LaAl2SbO6 in P4/mmm, periodic 1/1 multilayer
functional: PBEsol+D3(BJ)
shear modulus (Hill average): 136.9 GPa
Young's modulus (Hill average): 339.2 GPa
Poisson's ratio (Hill average): 0.239
longitudinal speed of sound in a polycrystal: 7.763 km/s
transverse speed of sound in a polycrystal: 4.548 km/s
elastic Debye temperature: 690.0 K

tetragonal rutile tin dioxide
functional: RPBE
shear modulus (Hill average): 80.94 GPa
Young's modulus (Hill average): 207.1 GPa
elastic constant C11: 192.6 GPa
elastic constant C12: 122.2 GPa
elastic constant C13: 116.5 GPa
elastic constant C33: 355.2 GPa
experiment: shear modulus = 101.8 GPa (cassiterite (rutile structure), 298 K, isotropic average), Young's modulus = 263 GPa (298 K), C11 = 261.7 GPa (single crystal), C12 = 177.2 GPa (cassiterite (rutile structure), 298 K), C13 = 155.5 GPa (cassiterite (rutile structure), 298 K), C33 = 449.6 GPa (cassiterite (rutile structure), 298 K)

ordered Mo3Si0.5Ge0.5 in Pm-3, periodic 1/1 multilayer
functional: PET-OMat-S (machine-learned potential)
shear modulus (Hill average): 117.0 GPa
Young's modulus (Hill average): 301.0 GPa
highest zone-centre vibration of the computed cell: 307.5 cm⁻¹
Poisson's ratio (Hill average): 0.286
longitudinal speed of sound in a polycrystal: 6.451 km/s
transverse speed of sound in a polycrystal: 3.533 km/s

ordered Cd0.5Zn0.25Hg0.25S0.5Se0.5 in P3m1, periodic 3/3 multilayer
functional: PET-OMAD-S (machine-learned potential)
shear modulus (Hill average): 17.35 GPa
Young's modulus (Hill average): 47.30 GPa
Poisson's ratio (Hill average): 0.363
longitudinal speed of sound in a polycrystal: 3.697 km/s
transverse speed of sound in a polycrystal: 1.715 km/s
elastic Debye temperature: 196.5 K